Simulation summary

At the DFT-HSE06 level, Li₂CdI₄ (#12) (remark: without LO-TO splitting) shows a highest optical phonon frequency at Γ of 302 cm^-1.

According to HSE06+D3(BJ), tantalum disulfide (#166) (-0.8% uniaxial deformation along [11̄00]) (remark: without LO-TO splitting) has a highest optical phonon frequency at Γ of 405 cm^-1. As measured, unstrained TaS2 (2H, P63/mmc) has a highest zone-centre phonon of 404 cm⁻¹ (single crystal, 300 K, Raman spectroscopy).

According to PET-OMat-S+D3(BJ) (machine-learned potential), HP1-silicon disulfide (#14) (uniaxial strain ∥ [010]: +2.4%, transverse dimensions constant) (remark: without LO-TO splitting) has a highest optical phonon frequency at Γ of 593 cm^-1. Measurements on unstrained SiS2 (bulk chain structure of edge-sharing tetrahedra, Ibam) find a highest zone-centre phonon of 630 cm⁻¹ (Raman).

At the DFT-r2SCAN level, CdHg2Zn2S5 (Imm2) (remark: without LO-TO splitting) shows a highest optical phonon frequency at Γ of 307 cm^-1.

According to optB86b-vdW, Ir5In (P-62m) (remark: without LO-TO splitting) has a highest optical phonon frequency at Γ of 198 cm^-1.

At the PET-OMAD-S+D3(BJ) (machine-learned potential) level, Li₂MgI₄ (#65) (remark: without LO-TO splitting) shows a highest optical phonon frequency at Γ of 319 cm^-1.

According to PET-OMat-S (machine-learned potential), NiSbTe (#31) (remark: without LO-TO splitting) has a highest optical phonon frequency at Γ of 206 cm^-1.

At the r2SCAN+D3(BJ) level, xenon difluoride (#139) (remark: without LO-TO splitting) shows a highest optical phonon frequency at Γ of 489 cm^-1.

At the DFT-PBEsol level, MgAl2O4 spinel (Fd-3m) (+2% uniaxial strain along [110], other dimensions held) (remark: without LO-TO splitting) shows a highest optical phonon frequency at Γ of 725 cm^-1. In the lab, unstrained MgAl2O4 (cubic spinel, Fd-3m) shows a highest zone-centre phonon of 768 cm⁻¹ (single crystal, confocal Raman).

According to DFT-HSE06, ScIn₃AlN₅ (#160) (remark: without LO-TO splitting) has a highest optical phonon frequency at Γ of 755 cm^-1.

At the DFT-r2SCAN level, Pd₂RhAl (#123) (remark: without LO-TO splitting) shows a highest optical phonon frequency at Γ of 250 cm^-1.

According to DFT-r2SCAN, cobalt phosphoselenide (#198) (remark: without LO-TO splitting) has a highest optical phonon frequency at Γ of 406 cm^-1.

At the DFT-HSE06 level, NbRh3 (Pm-3m) (+3% biaxial strain in the (110) plane, other dimensions held) (remark: without LO-TO splitting) shows a highest optical phonon frequency at Γ of 225 cm^-1.

At the DFT-r2SCAN level, TaIrSi (#216) (remark: without LO-TO splitting) shows a highest optical phonon frequency at Γ of 288 cm^-1.

According to MACE-MPA-0 (machine-learned potential), ZrWNb₂N₄ (#156) (remark: without LO-TO splitting) has a highest optical phonon frequency at Γ of 578 cm^-1.

According to DFT (LDA), BaAuIn (#187) (cell parameters taken from BaPdIn) (remark: without LO-TO splitting) has a highest optical phonon frequency at Γ of 179 cm^-1.